Computed values

1. Na3Au2Sn [Fmm2]: r2SCAN meta-GGA elongation of the equilibrium shape 1.13, flatness of the equilibrium shape 1.184, share of the equilibrium shape on its main form of face 43 %, mean surface energy of the equilibrium shape 0.40 J/m², formation energy of a 5 nm particle -0.262 eV per atom, sphericity of the equilibrium shape 0.94
2. tetragonal Cu16Zn7FeSn8S32 [No. 82]: r2SCAN meta-GGA bulk modulus 77 GPa
3. orthorhombic Ag2SnTe2S [No. 36]: HSE06+D3 computed band gap 0.71 eV
4. rhombohedral Sc4N3(0001) [No. 166]: the study of adsorption in HSE06 (starting from r²SCAN's structures) adsorption energy of H by HSE06 -1.661 eV, adsorption energy of CO by HSE06 -2.97 eV, adsorption energy of H less that of CO by HSE06 1.31 eV
5. triclinic Sr16V12O39 [No. 1]: r2SCAN meta-GGA bulk modulus 150 GPa
6. tetragonal Sc4Fe4Ge7 [No. 139]: r2SCAN meta-GGA volume 15.7 Å³ per atom
7. tetragonal Cr5B3(101) [No. 140], no spin: r2SCAN meta-GGA surface energy 3.80 J/m²
8. Li2Fe3SbO8 [P63mc]: r²SCAN+U largest atomic moment 3.95 μB, magnetisation 0.00 T, lead of parallel spins over the best other order -22 meV per magnetic atom
9. Sr2GeO4 [Pna21], interstitial H: derived from HSE06, and from the study of a defect (r²SCAN, against HSE06's band edges) formation energy of H⁺ at hydrogen's donor level 1.70 eV
10. monoclinic NaSc(SO4)2 [No. 12]: r²SCAN+rVV10 density 2.84 g/cm³, energy above competing phases -7 meV/atom, cohesive energy 5.07 eV/atom
11. orthorhombic Sc5Pd2Ga5(103) [No. 71]: r2SCAN meta-GGA surface energy 1.40 J/m²
12. cubic LiCu3TiTe4 [No. 215]: HSE06 hybrid DFT computed least direct gap 2.08 eV, computed band gap with spin-orbit coupling 1.65 eV [measured: band gap 1.34 eV (powder, diffuse reflectance)]
13. monoclinic Ba2Mg(AsO4)2 [No. 14]: r2SCAN meta-GGA density 4.66 g/cm³, energy above competing phases 20 meV/atom, cohesive energy 5.05 eV/atom
14. tetragonal LaCoGeN [No. 129]: r2SCAN meta-GGA formation energy -0.86 eV per atom
15. Cu2ZnSiTe2S2 [C2]: r2SCAN meta-GGA formation energy -0.41 eV per atom
16. PdAs2 [Pa-3]: r2SCAN meta-GGA volume 18.3 Å³ per atom [measured: volume 17.87 Å³/atom (diffraction)]
17. cubic MnRhBe2 [No. 225]: r2SCAN meta-GGA formation energy -0.49 eV per atom
18. orthorhombic Hf3TaGa2 [No. 42]: r2SCAN meta-GGA (remark: 60% if the elements aren't told apart) share of the equilibrium shape on its main form of face 33 %
19. FeSi-type PdAl: DFT-LDA volume 13.9 Å³ per atom
20. tetragonal zinc thiogallate [No. 111]: HSE06 hybrid DFT formation energy -0.86 eV per atom
21. FeB-type YCu [Pnma], (301) surface: r2SCAN meta-GGA work function 3.25 eV
22. monoclinic Y4In2O [No. 11]: r2SCAN meta-GGA volume 26.4 Å³ per atom
23. tetragonal HgCdSe2 [No. 115]: r²SCAN+rVV10 net magnetic moment 0.00 μB per atom
24. orthorhombic potassium pentaselenide [No. 19]: HSE06 hybrid DFT computed least direct gap 1.64 eV, computed band gap with spin-orbit coupling 1.55 eV
25. Ni8P3 [R-3c]: r2SCAN meta-GGA shear modulus 56 GPa, Young's modulus 155 GPa
26. orthorhombic V3C(021) [No. 63]: r2SCAN meta-GGA work function 4.34 eV
27. triclinic Ti8O13 [No. 2]: r2SCAN meta-GGA largest atomic moment 0.53 μB, magnetisation 0.00 T, lead of parallel spins over the best other order -2 meV per magnetic atom
28. rhombohedral Mn3CoSi4 [No. 146]: DFT (PBEsol) largest atomic moment 0.49 μB, magnetisation 0.19 T, size of the spin polarisation at Fermi level 1 %, lead of parallel spins over the best other order 4 meV per magnetic atom
29. orthorhombic ZnSn2O5 [No. 63], Ir-for-Sn substitution (Ir_Sn): r²SCAN, against HSE06's band edges defect's donor level, below the conduction-band bottom 1.10 eV, defect's deepest level, from the nearer band edge 1.10 eV
30. tetragonal ZrCoGa5(100) [No. 123], no spin: r²SCAN+rVV10 surface energy 1.44 J/m²
31. orthorhombic CaB4S7 [No. 31]: HSE06 hybrid DFT computed band gap 3.77 eV
32. orthorhombic K2DyCl5 [No. 62]: HSE06 hybrid DFT (remark: 4f levels left out) computed band gap 6.42 eV